{"formula": "AuLaO", "sg": "P4/nmm, #129", "xc": "HSE06", "calculated E_g [eV]": 0.38}
{"formula": "CdInPS", "sg": "R3m", "xc": "phonons at Γ and the response to a field (r2SCAN+rVV10)", "zero-frequency dielectric constant ε(0) given to AMSET": 10.7, "effective phonon energy for polar optical scattering [meV]": 38}
{"formula": "Ti2S", "sg": "Pnnm, #58", "case": "wavelength: 633, thickness: 10", "xc": "PBEsol", "redness minus yellowness (a* − b*)": -1.5}
{"formula": "AlCdSbTe", "sg": "R3m, #160", "xc": "r2SCANh", "calculated minimum direct band gap [eV]": 1.93, "calculated E_g (with SOC) [eV]": 1.69, "crystallographic density D_x [g/cm³]": 5.08, "energy relative to competing phases [meV/atom]": 20}
{"formula": "As2S5", "sg": "Fdd2, #43", "xc": "a fit to the RPA's screening (on r2SCAN's bands)", "screening wavenumber [Å⁻¹]": 1.13}
{"formula": "HfNb5C6", "sg": "C2/m", "xc": "r2SCAN, from the optical spectrum", "free-carrier plasma frequency ω_p [eV]": 5.93}
{"formula": "sulvanite-type Cu3TaS4", "sg": "P-43m", "xc": "r2SCAN", "ΔE_f [eV atom⁻¹]": -0.72}
{"formula": "ZrSc2O5", "sg": "Cmcm, #63", "xc": "DD-RSH-CAM with spin-orbit coupling", "calculated difference between the lowest direct and fundamental band gaps (E_dir − E_g) in DD-RSH-CAM [eV]": 0.11}
{"formula": "RuMgF6", "sg": "R-3, #148", "xc": "r2SCAN", "remark": "the magnetic order is undecided", "magnetic moment per atom [μB/atom]": 0.00}
{"formula": "NbTiBiO6", "sg": "P1, #1", "xc": "G0W0 with spin-orbit coupling", "calculated E_g [eV]": 3.87}
{"formula": "Al2GaN3", "sg": "Cm, #8", "xc": "r2SCAN, of the electrons alone, at long wavelengths", "Δn": 0.039, "index of refraction": 2.136, "observed": "Al2GaN3 (alloy, P63mc): refractive index 2.176 (film, in the basal plane, prism coupling at 632.8 nm)"}
{"formula": "Fe2Ti4As3", "sg": "Amm2, #38", "xc": "r2SCAN", "volume per atom [Å³ per atom]": 14.6}